crystal & space group & method & remark & highest zone-center phonon frequency [cm-1] & experiment \\
\hline
wulfenite (PbMoO4) & I41/a & r²SCAN+rVV10 & without LO-TO splitting & 885 & highest zone-centre phonon 876 cm⁻¹ (tetragonal wulfenite, powder, Raman spectroscopy) \\